First-principles data

Within PET-OMAD-S (machine-learned potential), Na [Im-3m] is found to have a B_0 of 8 GPa. When it is measured, the bulk modulus is 6.8 GPa (experimental value quoted from Kittel's table).
Within SevenNet-l3i5+D3(BJ) (machine-learned potential), Al1 In2 P3 [P3m1] is found to have a B_0 of 63 GPa.
Within r2SCAN, Mg1 O1 [F-43m] is found to have a B_0 of 129 GPa. When Mg1 O1 (Fm-3m) is measured, the bulk modulus is 162 GPa (300 K).
Within LDA, ScGa2AlSe6 [R3] is found to have a B_0 of 79 GPa.
Within LDA, beta-MgCl₂ is found to have a B_0 of 27 GPa.
Within PBEsol, Ca1 Ge2 Hf1 Mg1 [Cmmm] is found to have a B_0 of 80 GPa.
Ba2FeTaO6 [P4/mmm] was studied in CHGNet 0.3.0 (machine-learned potential) (remark: not the ground state), where its B_0 equals 126 GPa.
Hf1 N3 Zr2 [P-3m1] was studied in PET-OMat-S (machine-learned potential), where its B_0 equals 234 GPa.
Within MACE-MPA-0 (machine-learned potential), Pb3Ge2Si [P3m1] is found to have a B_0 of 38 GPa.
Within SevenNet-0 (machine-learned potential), C2 Mn1 Sc1 [R-3m] (remark: doubtful: it relaxed to a cell whose proportions differ from the given one's by over 8%) is found to have a B_0 of 208 GPa.
Within PET-OMAD-S (machine-learned potential), B20 CoSi [P213] (on the lattice of CoGe) is found to have a B_0 of 108 GPa. As measured, unstrained CoSi (P213) has a bulk modulus of 207 GPa.
Within MACE-MPA-0 (machine-learned potential), Mn2 Mo1 O7 Ti1 [Cm] is found to have a B_0 of 104 GPa.
Within PBEsol, Al3As2Sb [I-4m2] is found to have a B_0 of 65 GPa.
Within GFN1-xTB (tight binding), S2 Zr1 [Fm-3m] is found to have a B_0 of 80 GPa. When S2 Zr1 (P-3m1) is measured, the bulk modulus is 32.7 GPa (powder, synchrotron XRD without pressure medium).
Al1 Mo1 Os2 [Fm-3m] was studied in LDA, where its B_0 equals 314 GPa.
Within LDA, rock-salt GeS [Fm-3m] is found to have a B_0 of 76 GPa. In the lab, GeS (alpha-SnS type, Pnma) shows a bulk modulus of 40.7 GPa.
Within rev-vdW-DF2, Mo1 Se4 W1 [P-6m2] is found to have a B_0 of 50 GPa.
Cd4 Mg1 O5 [R3m] was studied in MACE-MPA-0 (machine-learned potential), where its B_0 equals 92 GPa.
Within SevenNet-0 (machine-learned potential), As3 In5 P2 [R3m] is found to have a B_0 of 47 GPa.
HfO2 [P42/nmc] was studied in MACE-MPA-0+D3(BJ) (machine-learned potential), where its B_0 equals 186 GPa. Experimentally, HfO2 (PbCl2 type, Pnma) has a bulk modulus of 340 GPa.
Within SevenNet-0 (machine-learned potential), Cd1 Se2 Ta1 [P-6m2] is found to have a B_0 of 55 GPa.
Within MACE-MPA-0 (machine-learned potential), WP [P-6m2] is found to have a B_0 of 312 GPa.
Pd [Fm-3m] was studied in PBE, where its B_0 equals 169 GPa. When it is measured, the bulk modulus is 176 GPa (cast).
wurtzite InSb was studied in PBE, where its B_0 equals 37 GPa. Measurements on InSb (phase not stated) find a bulk modulus of 46.9 GPa (298 K, cubic, from single-crystal elastic constants).